Benchmark for MoCl3 (C2/c)

Volume
- calculated, r2SCAN+rVV10: 22.63 Å³/atom
- measured: 22.32 Å³/atom (diffraction)